Simulation summary

Q: What does PBE+D3(BJ) give for a P dopant on a S site (PS) (next to 3 W) in ordered W0.5Mo0.5STe (P3m1) (1 of 8 replaced)?
A: The lattice constant a is 3.333 Å, the lattice constant c is 12.60 Å, the mean distance from the doped site to its 3 nearest neighbours is 2.416 Å and the change in volume per atom is -0.669 %.

Task: estimate the r2SCAN result for a film with its surfaces parallel to the (101) planes of ditantalum silicide (~10 Å thick, outermost Si replaced by Pb).
Answer: work function 4.0 eV

Task: estimate the PBEsol result for NaCl-type indium monotelluride(001) surface (t_film = 18.5 Å).
Answer: mean distance to the nearest neighbour 3.041 Å, distance between the film's outermost nuclei 16.07 Å and shortest distance between two atoms 2.981 Å

Task: estimate the r2SCAN result for a neutral As vacancy defect (VAs) (site 2 of 5) in ordered AlP0.375As0.625 (Pm) (periodic cell with 32 atoms) (remark: doubtful: the moment doesn't fit the electron count, so bands are partly filled on this k-mesh).
Answer: net spin moment of the cell 0.890 μB and largest spin moment on one atom 0.078 μB

Q: What does HSE06@PBE give for a film with its surfaces parallel to the (11-20) planes of ordered Cd0.5Zn0.5S (roughly 8 angstroms thick, using the ordered phase's crystallographic axes, outermost sulfur atoms replaced by tellurium)?
A: The ionization energy is 6.5 eV.

Task: estimate the PET-OMat-S (machine-learned potential) result for PdNi2 intermetallic (P-3m1).
Answer: formation energy 0.1 eV per atom

Q: What does MACE-MPA-0 (machine-learned potential) give for ThCo2As2 (P4/nmm)?
A: The volume is 16 Å³ per atom.

Task: estimate the HSE03 result for a sheet of graphite (C) (P63/mmc) (1 layer).
Answer: calculated band gap 0.0 eV
As measured, C (P63/mmc) has a band gap of 0.0 eV (film, 1 layer, electrical transport in field-effect transistors).

Q: What does revPBE give for a Se dopant on a Cl site (Se_{Cl}) in a sheet of vanadium(III) oxychloride (doped with 25% selenium)?
A: The density of states within about 0.4 eV of the Fermi level is 0.662 states/eV per atom, the spin polarisation near the Fermi level is 98.03 %, the net spin moment of the cell is 7 μB and the largest spin moment on one atom is 1.410 μB.

Task: estimate the PBEsol result for ordered Hf0.75Ti0.25O2(001) surface (Immm) (t_film = 10.0 Å).
Answer: surface energy 1.1 J/m²

Q: What does PW91 give for a neutral Ca vacancy defect (VCa) in calcium diantimonide (P21/m) (in the antimony-rich limit, using a cell of 24 atoms) (remark: doubtful: it includes the strain energy of another functional's geometry)?
A: The formation energy is 0.6 eV.

Q: What does PBEsol give for the (100) surface of SnGe (Pmma) (4.3 Å film, hydrogen-capped)?
A: The distance between the film's outermost nuclei other than H is 2.133 Å and the shortest distance between two atoms other than H is 2.428 Å.

Task: estimate the HSE06@PBE result for a sheet of Bi2Te3.
Answer: electron affinity 4.1 eV

Task: estimate the PBEsol result for the (100) surface of Cs3BrI2 (Cmmm) (9.4 Å film).
Answer: ionization energy 4.8 eV

Q: What does PBEsol give for L11 NiCu(10-10) surface (t_film = 4.9 Å)?
A: The work function is 4.8 eV.

Q: What does LAK give for a neutral Te vacancy defect (VTe) (site 7 of 9) in a sheet of Bi5SbTe9 (periodic cell with 30 atoms) (remark: doubtful)?
A: The electron affinity is 4.1 eV.